Simulation summary

crystal & space group & system & method & remark & result & observed \\
\hline
LiPtSi & F4̄3m, No. 216 & +3% biaxial strain in (001), no Poisson relaxation & MACE-MPA-0 (machine-learned potential) & - & lowest ω_opt(Γ) (< 0 if imaginary) 205.6 cm⁻¹ & - \\
MgNaP & P4/nmm, No. 129 & - & r2SCAN meta-GGA & - & c33 76.24 GPa; c44 17.67 GPa; Poisson's ratio ν_H in the Hill approximation 0.246; isotropic aggregate V_P 6.029 km s⁻¹; S-wave velocity of the polycrystalline material 3.501 km s⁻¹; Debye temperature Θ_D from the average sound velocity 417.4 K & - \\
VCuSiO₄ & Cmcm, No. 63 & - & PBE+U & - & formation enthalpy -2.3 eV per atom & - \\
ordered Si₀.₅Ge₀.₅O₂ & Cmmm, No. 65 & +3% strain along [001], no Poisson relaxation & HSE06@PBE & - & calculated direct band gap 4.042 eV & - \\
hcp Sn & P63/mmc & - & rev-vdW-DF2 & doubtful & ⟨v_F⟩ 11.53 10⁵ m/s & - \\
Ga₂Si₂O₇ & Fd3̄m, No. 227 & at 6 gigapascals & HSE06@PBE & - & calculated direct band gap 4.055 eV & - \\
B2 CoFe & Pm-3m & - & r2SCAN+rVV10 & - & Debye temperature Θ_D from the average sound velocity 547.0 K & - \\
CoBe₃O₄ & I4̄2m, No. 121 & - & DFT (PBEsol) & - & calculated energy band gap 0.7 eV & - \\
alpha-Ge₃N₄ & - & - & PET-MAD-S 1.6 (machine-learned potential) & - & lowest ω_opt(Γ) (< 0 if imaginary) 116.7 cm⁻¹ & - \\
GaAlAs2 & P3m1 & +0.75% biaxial strain in the (0001) plane & DFT (PBEsol) & - & electron band mass 0.07 m₀ & - \\
Al₂BiScO₆ & R32, No. 155 & - & MACE-MPA-0 (machine-learned potential) & without LO-TO splitting & highest Γ-point phonon frequency 732 cm⁻¹ & - \\
WHfS3Te & P3m1 & at 1 GPa & AM05 & - & calculated energy band gap 0.0 eV & - \\
LiTaF3 & P63/mmc & - & AM05 & doubtful: it includes the strain energy of another functional's geometry & formation enthalpy -1.8 eV per atom & - \\
PbZrBa₂O₆ & P4/mmm, No. 123 & - & WC & - & lowest ω_opt(Γ) (< 0 if imaginary) -72.45 cm⁻¹ & - \\
Cd₃SSeTe & P1, No. 1 & Cm-type order, 71% pairs of dissimilar atoms & DFT (PBE) & - & V/N 30 Å³/atom & - \\
ordered Ta₀.₅Nb₀.₅N & Pmm2, No. 25 & Pmm2-type order, 50% pairs of dissimilar atoms & DFT (PBE) & - & DOS near E_F (about ±0.4 eV) 0.084 states/eV per atom; energy relative to the Pmm2 ordering with 17% unlike pairs -2.536 meV atom⁻¹ & - \\
In₂SnGeO₆ & R3, No. 146 & - & DFT-LDA & doubtful: it includes the strain energy of another functional's geometry & formation enthalpy -1.7 eV per atom & - \\
MnAs & Pnma, No. 62 & - & SevenNet-l3i5 (machine-learned potential) & - & V/N 14 Å³/atom & - \\
ordered ZnS₀.₅Se₀.₅ & P3m1, No. 156 & -0.5% strain applied along the [0001] axis & DFT (PBEsol) & - & average strain perpendicular to the loading direction 0.128 % & - \\
Al₂YLuO₆ & P3̄m1, No. 164 & - & MACE-MPA-0+D3(BJ) (machine-learned potential) & without LO-TO splitting & highest Γ-point phonon frequency 839 cm⁻¹ & - \\
MnCr₂Sb₃ & P3̄m1, No. 164 & biaxially strained by +0.5% in the (0001) plane & DFT (PBEsol) & - & ε_zz (z normal to the (0001) plane) -0.349 % & - \\
Ti2CN & P4/mmm & at 6 GPa & LAK & - & DOS near E_F (about ±0.2 eV) 0.301 states/eV per atom; ⟨v_F⟩ 6.358 10⁵ m/s & - \\
GeSb₂Te₄ & I4̄m2, No. 119 & at 3 gigapascals & WC & - & calculated energy band gap 0.0 eV & - \\
ordered Mg₀.₇₅Zn₀.₂₅O & C2/m, No. 12 & biaxially strained by +0.5% in the (001) plane & rigid-ion Morse (force field) & - & V/N 9 Å³/atom & - \\
IrCoRuSi₆ & I4mm, No. 107 & - & PET-OMat-S (machine-learned potential) & - & polycrystalline shear modulus in the Voigt-Reuss-Hill approximation 38.50 GPa; E_Hill 107.0 GPa; c11 206.1 GPa; c12 112.6 GPa; c13 160.4 GPa; c33 201.7 GPa & - \\
γ-GaSe & R3m, No. 160 & biaxially strained by +1% in the (0001) plane & DFT-LDA & - & V/N 24 Å³/atom & unstrained GaSe (P63/mmc): volume 24.24 Å³/atom (diffraction) \\
ordered W₀.₂₅Mo₀.₇₅S₂ & Cm, No. 8 & +1% strain applied along the [010] axis & GFN1-xTB (tight binding) & doubtful: it relaxed to a cell whose proportions differ from the given one's by over 8% & calculated energy band gap 1.2 eV & - \\
MoNbN₂ & P6₃/mmc, No. 194 & - & MACE-MPA-0 (machine-learned potential) & - & V/N 10 Å³/atom & - \\
PbCdTi₂ & Imma, No. 74 & - & PET-OMAD-S (machine-learned potential) & - & bulk modulus B 95 GPa & - \\
pyrite-type TiO2 & Pa-3 & - & GFN1-xTB (tight binding) & - & bulk modulus B 158 GPa & TiO2 (tetragonal): bulk modulus 206 GPa (293 K, polycrystal average from single-crystal data) \\
ordered In₀.₅Al₀.₅N & I4̄2d, No. 122 & - & PET-OMAD-S+D3(BJ) (machine-learned potential) & - & V/N 13 Å³/atom & - \\
Mo₃Ag & Pm3̄m, No. 221 & - & DFT (PBE) & - & formation enthalpy 0.4 eV per atom & - \\